Calculated properties

DFT (PBEsol) run on CoPdBr4, nanosheet finished: magnetic moment per atom = 0.57 Bohr magnetons per atom
DFT (PBE) run on Mn5SiC2 in I4/mcm finished: ΔH_f = -0.05 eV/atom
PET-OMat-S (machine-learned potential) run on In3GaAsSb3 in Pmm2, +1.6% uniaxial strain along [010], other dimensions held finished: strain energy E_s = 1.904 meV atom⁻¹, uniaxial normal stress (compression negative) = 1.133 GPa
rev-vdW-DF2 run on Lu2AuAlSe5 in P3m1, at 0.5 GPa finished: volumetric change = -1.134 %
MACE-MPA-0 (machine-learned potential) run on YInGa2O6 in P-3m1 finished: ΔH_f = -2.36 eV/atom
DFT-LDA run on cubic CsPbF3 in Pm-3m, -1% biaxial strain in the (001) plane finished: strain energy E_s = 2.328 meV atom⁻¹, avg. in-plane stress (+ = tension) = -1.477 GPa
DFT (PBE) run on BaSr2P2O8 in R-3m, +3% biaxial strain in the (0001) plane finished: electron band mass = 0.42 m_0
PBEsol+D3(BJ) run on η-AuSn4 in Ccce, +1% biaxial strain in the (001) plane finished: computed electronic band gap = 0.00 eV
optB88-vdW run on ScB3N4 in Imm2 finished: atomic volume = 10.7 Å^3/atom
PET-MAD-S 1.6 (machine-learned potential) run on IrSi in P213 finished: atomic volume = 13.3 Å^3/atom; vs measured: IrSi (Pnma): volume = 13.99 Å³/atom (diffraction)
AM05 run on YMn3V3Ge6 in P6mm, on the lattice of YMn3Nb3Ge6 finished: D(E) averaged from about 0.4 eV below to about 0.4 eV above E_F = 0.654 states/eV per atom, spin polarization around the Fermi energy = 2.42 %, maximum spin magnetic moment on a single atom = 2.264 μ_B
r²SCAN+rVV10 run on In4Te2SeS, nanosheet (remark: doubtful) finished: electron affinity = 4.24 eV
DFT (PBE) run on ordered InP0.5As0.5 in P-4m2 (remark: doubtful) finished: G_VRH = 25.19 GPa, E_VRH = 65.35 GPa, single-crystal elastic constant C11 = 91.61 GPa, single-crystal elastic constant C12 = 28.01 GPa, single-crystal elastic constant C13 = 41.90 GPa, single-crystal elastic constant C33 = 76.65 GPa
DFT-LDA run on RbKMg2F6 in P4/mmm finished: computed electronic band gap = 6.99 eV
HSE06 hybrid DFT run on m-HfO2 finished: computed electronic band gap = 5.65 eV; vs measured: band gap = 5.7 eV (monoclinic)
rev-vdW-DF2 run on ZrSn2N4 in R3m finished: electron band mass = 0.18 m_0
HSE06 hybrid DFT run on ScSbSe2Te, sheet, +0.5% biaxial strain in its plane finished: computed electronic band gap = 1.12 eV
PET-OMat-S (machine-learned potential) run on WMo2CrN4 in P3m1 finished: single-crystal elastic constant C44 = 177.8 GPa
PBE+U run on Ca5Ni2VO10 in I4/mmm finished: magnetic moment per atom = 0.17 Bohr magnetons per atom
DFT (PBEsol) run on InGa2P3 in Cm, +2.25% uniaxial strain along [100] finished: distance from Ga to its farthest first-shell neighbor = 2.422 Å, mean lateral strain ε_lat = -0.562 %
DFT (PBEsol) run on HfN in P63/mmc, +3.6% uniaxial strain along [0001] finished: cell length a = 3.097 Å, unit-cell parameter c = 5.573 Å, D_calc = 13.81 g cm⁻³, mean distance to the closest neighbouring atom = 2.267 Å, distance from hafnium to the closest atom in its first coordination shell = 2.267 Å, distance from Hf to its farthest first-shell neighbor = 2.267 Å; vs measured: unstrained HfN (cubic, Fm-3m): density = 13.94 g/cm³ (theoretical (X-ray) density)
MACE-MPA-0 (machine-learned potential) run on Ti12Cd2TlSn in P-6m2 finished: G_VRH = 24.29 GPa, E_VRH = 67.88 GPa, single-crystal elastic constant C11 = 142.6 GPa, single-crystal elastic constant C12 = 122.3 GPa, single-crystal elastic constant C13 = 66.07 GPa, single-crystal elastic constant C33 = 195.8 GPa
DFT (PBEsol) run on α-TeO2, -3% biaxial strain in the (100) plane finished: electron band mass = 0.78 m_0
optB86b-vdW run on V6PbGe in P-6m2 finished: D(E) averaged from about 0.2 eV below to about 0.2 eV above E_F = 1.270 states/eV per atom